First-principles data

When monoclinic Al3O4(OH) in Cc is calculated with r2SCAN meta-GGA, the bulk modulus is 226 GPa.
When hexagonal Sc2Mn3Fe in P63/mmc is calculated with DFT (PBEsol), the bulk modulus is 180 GPa.
When Sm2CrCo3Si4 in P-4m2 is calculated with r2SCAN meta-GGA, the bulk modulus is 118 GPa.
We ran r2SCAN+rVV10 on trigonal Cd6TeSe5 in P3m1 and found that its bulk modulus is 52 GPa.
We ran r2SCAN meta-GGA on trigonal Fe2WO6 in P-31m and found that its bulk modulus is 236 GPa.
We ran r2SCAN meta-GGA on orthorhombic YNiZn4 in Cccm and found that its bulk modulus is 104 GPa.
We ran r2SCAN meta-GGA on orthorhombic Be3B2C in Pnma and found that its bulk modulus is 207 GPa.
When trigonal CsNaPbF6 in P312 is calculated with r2SCAN+rVV10, the bulk modulus is 22 GPa.
We ran r2SCAN meta-GGA on Nb7Sb8Te6 in Im-3m and found that its bulk modulus is 99 GPa.
When tetragonal Ba6AuScHf2Ti2O18 in I4/mmm is calculated with r2SCAN meta-GGA, the bulk modulus is 162 GPa.
We ran r2SCAN meta-GGA on Ag4Cu5O10 in P-1 and found that its bulk modulus is 72 GPa.
We ran r2SCAN meta-GGA on trigonal YMnNi2As2 in P-3m1 and found that its bulk modulus is 123 GPa.
When rhombohedral Zr2Ta2Os3Zn in R-3m is calculated with r2SCAN meta-GGA, the bulk modulus is 190 GPa.
When LiBa4MnW2O12 in P3m1 is calculated with r2SCAN+U, the bulk modulus is 94 GPa.
When monoclinic Fe3O3(OH)3·H2O in P21 is calculated with r2SCAN+U+rVV10, the bulk modulus is 120 GPa.
We ran r2SCAN meta-GGA on monoclinic Na2SnOsO6 in P21/c and found that its bulk modulus is 143 GPa.
We ran r2SCAN+rVV10 on trigonal LiFeSe2 in P3m1 and found that its bulk modulus is 38 GPa.
We ran r2SCAN meta-GGA on orthorhombic CrMnAlC in Pmma and found that its bulk modulus is 147 GPa.
We ran r2SCAN+U on monoclinic CuB2O4 in Pc and found that its bulk modulus is 193 GPa.
We ran r2SCAN+U on perovskite KVF3 in Pm-3m and found that its bulk modulus is 75 GPa.
We ran r2SCAN+rVV10 on palmierite-type Ba3(PO4)2 and found that its bulk modulus is 87 GPa.
We ran r2SCAN meta-GGA on hexagonal FeRuSi in P-62m and found that its bulk modulus is 209 GPa.
We ran r2SCAN+U on rock-salt MnO and found that its bulk modulus is 161 GPa. In experiments on it, the bulk modulus is 144 GPa (manganosite, isothermal, static compression).
We ran r2SCAN meta-GGA on tetragonal ZrIn2 in I41/amd and found that its bulk modulus is 91 GPa.
When triclinic SbB2O2F5 in P-1 is calculated with r2SCAN meta-GGA, the bulk modulus is 15 GPa.
When InGaGe2Te in R3m is calculated with r2SCAN+rVV10, the bulk modulus is 37 GPa.
When orthorhombic Hf2Si in Fddd is calculated with r2SCAN meta-GGA, the bulk modulus is 147 GPa.
We ran r2SCAN+U on FePO4 in I-4 and found that its bulk modulus is 16 GPa. Experimentally, FePO4 (P3121) has a bulk modulus of 24.2 GPa (high-pressure neutron powder diffraction).
When orthorhombic AcTiO3 in Pnma is calculated with r2SCAN+U, the bulk modulus is 162 GPa.
When hexagonal TiNb3S6 in P6322 is calculated with r2SCAN meta-GGA, the bulk modulus is 97 GPa.
We ran r2SCAN meta-GGA on tetragonal Co9Ge4B2 in I-42m and found that its bulk modulus is 207 GPa.
When orthorhombic CuBe4O5 in Imma is calculated with r2SCAN+U, the bulk modulus is 216 GPa.